Calculated properties

Task: estimate the optB86b-vdW result for Mg2CoPN4 (I-42m).
Answer: highest spin moment of any atom 2.308 Bohr magnetons

Task: estimate the BLYP result for double perovskite La2FeCoO6 (R-3, No. 148) ([0001] axis strained uniaxially by -0.75%).
Answer: highest spin moment of any atom 3.543 Bohr magnetons

Q: What does revM06 give for H4CrO2I2 (Pmna, No. 53) (2.5 GPa)?
A: The highest spin moment of any atom is 3.785 Bohr magnetons and the optical transition energy (median) is 11.77 eV.

Q: What does hybrid DFT (HSE06) give for Ag2MnSO6 (R3, No. 146)?
A: The highest spin moment of any atom is 2.954 Bohr magnetons and the optical transition energy (median) is 7.092 eV.

Task: estimate the DFT (LDA) result for ordered Ba1.5Ca0.5CoO4 (P-3m1, No. 164) (remark: not the ground state).
Answer: highest spin moment of any atom 2.915 Bohr magnetons

Task: estimate the hybrid DFT (HSE06) result for 1:2 ordered perovskite barium nickel niobate (uniaxial [11-20] strain of -2.25%, laterally clamped).
Answer: highest spin moment of any atom 1.737 Bohr magnetons
Experiment gives unstrained Ba3NiNb2O9 (P-3m1) an ordered moment of 1.81 μB (for Ni, 2 K, neutron powder diffraction).

Task: estimate the hybrid DFT (HSE06) result for V2MoO6 (P-31m, No. 162).
Answer: highest spin moment of any atom 1.580 Bohr magnetons

Task: estimate the DFT (r2SCAN) result for MnIn2SnO6 (R3, No. 146) ((10-10) plane strained biaxially by +3%).
Answer: highest spin moment of any atom 4.537 Bohr magnetons, energy difference ΔE with respect to the unstrained lattice 15.75 meV atom⁻¹ and average in-plane stress (tensile positive) 6.821 GPa

Task: estimate the r²SCAN+rVV10 result for ludlockite PbFe4As10O22 ((001) plane strained biaxially by -1%) (remark: not the ground state).
Answer: highest spin moment of any atom 4.083 Bohr magnetons

Q: What does SCAN give for FeNiHf2O6 (R3, No. 146) (remark: doubtful: the run may have ended in a false, metastable or unconverged electronic or spin state)?
A: The highest spin moment of any atom is 3.693 Bohr magnetons.

Task: estimate the LDA+U result for Cu2CoCrO4 (P-3m1, No. 164) (spiral magnetic structure, 120° turn angle).
Answer: highest spin moment of any atom 2.481 Bohr magnetons and ΔE relative to the FM-initialised state 0.001 meV per Cr atom

Task: estimate the r²SCAN+rVV10 result for CrAl (Fd-3m, No. 227).
Answer: highest spin moment of any atom 2.832 Bohr magnetons

Task: estimate the hybrid DFT (HSE06) result for C12H36Br2P4Tc (I-42m, No. 121) (1 GPa).
Answer: highest spin moment of any atom 0.861 Bohr magnetons

Q: What does DFT (LDA) give for beta-oxygen (1.5 GPa)?
A: The highest spin moment of any atom is 0.625 Bohr magnetons.

Q: What does hybrid DFT (HSE06) give for orthorhombic barium vanadium sulfide?
A: The highest spin moment of any atom is 1.171 Bohr magnetons.

Q: What does PBEsol+SOC give for cesium vanadium trichloride (P63/mmc, No. 194)?
A: The highest spin moment of any atom is 2.066 Bohr magnetons and the maximum absolute local orbital moment is 0.033 Bohr magnetons.
In experiments on it, the ordered moment is 1.97 μB (for V, neutron diffraction).

Task: estimate the DFT (r2SCAN) result for MgVO3 (R-3, No. 148) (ferromagnetic configuration) (remark: doubtful: differences from other cells or methods may come from unequal k-meshes, smearings or other settings).
Answer: highest spin moment of any atom 0.829 Bohr magnetons

Task: estimate the DFT-PBEsol result for CoGaB2O6 (R-3, No. 148) (ferromagnetic (0001) planes stacked antiferromagnetically).
Answer: highest spin moment of any atom 0.000 Bohr magnetons and energy difference ΔE relative to the calculation started from ferromagnetic (FM) order -822.3 meV per Co atom

Q: What does DFT-PBEsol give for O3-lithium chromium oxide (uniaxial [0001] strain of +1.6%, laterally clamped) (remark: not the ground state)?
A: The highest spin moment of any atom is 2.808 Bohr magnetons, the energy difference ΔE with respect to the unstrained lattice is 1.160 meV atom⁻¹ and the stress along the uniaxial loading direction (positive for tension) is 3.235 GPa.
In experiments on unstrained LiCrO2 (R-3m), the ordered moment is 2.68 μB (for Cr, give or take 0.13).

Task: estimate the PBEsol+U result for MgMnF6 (Fm-3m, No. 225) (moments alternating up-down-up-down).
Answer: highest spin moment of any atom 2.873 Bohr magnetons and energy relative to the ferromagnetically initialized state -2.087 meV per Mn atom

Task: estimate the sX-LDA result for TiFeN (P4/nmm) (spins up-down-up-down).
Answer: highest spin moment of any atom 3.957 Bohr magnetons

Q: What does HSE12s give for HfZrVSe6 (R3, No. 146) (at the lattice parameters of HfZrVS6)?
A: The highest spin moment of any atom is 1.841 Bohr magnetons.

Q: What does HISS give for Ta3VO8 (I-42m)?
A: The highest spin moment of any atom is 1.825 Bohr magnetons.

Task: estimate the hybrid DFT (HSE06) result for BaMoF6 (R-3, No. 148).
Answer: highest spin moment of any atom 1.729 Bohr magnetons

Task: estimate the hybrid DFT (HSE06) result for BiTl2FeO6 (P1) (spins up-up-down).
Answer: highest spin moment of any atom 4.004 Bohr magnetons and energy referenced to the calculation started from parallel spins -9.672 meV per Fe atom

Task: estimate the hybrid DFT (HSE06) result for Na6CrFeSi2C2O14 (Pm, No. 6) (+1.5% [010]/[100] shear strain) (remark: not the ground state).
Answer: highest spin moment of any atom 4.129 Bohr magnetons, energy difference ΔE with respect to the unstrained lattice 0.287 meV atom⁻¹ and shearing stress 0.535 GPa

Q: What does DFT-PBEsol give for Mg2MnSe3 (Imm2, No. 44) (4 GPa)?
A: The highest spin moment of any atom is 4.191 Bohr magnetons, the MAE (positive for easy axis) is -0.014 meV atom⁻¹, the K_u is -0.097 MJ/m³ and the orbital moment m_orb of the most strongly magnetic element is 0.011 Bohr magnetons.

Task: estimate the DFT (LDA) result for Cu2CoCl4 (I-42m, No. 121).
Answer: highest spin moment of any atom 2.204 Bohr magnetons

Q: What does DFT-PBEsol give for KFeO6Br (P312, No. 149) (5 GPa)?
A: The highest spin moment of any atom is 1.618 Bohr magnetons.

Q: What does DFT (r2SCAN) give for ScCoC (P42/mmc) (spins alternating (001) planes) (remark: doubtful)?
A: The highest spin moment of any atom is 0.775 Bohr magnetons.

Q: What does PBEsol+SOC give for Cs2KTbCl6 (P4/mmm, No. 123) (P4/mmm ordering, 67% unlike pairs)?
A: The highest spin moment of any atom is 5.711 Bohr magnetons, the maximum absolute local orbital moment is 1.314 Bohr magnetons and the ΔE relative to the Fm-3m configuration is 48.50 meV atom⁻¹.

Q: What does SOGGA give for M'-erbium tantalate?
A: The highest spin moment of any atom is 2.877 Bohr magnetons.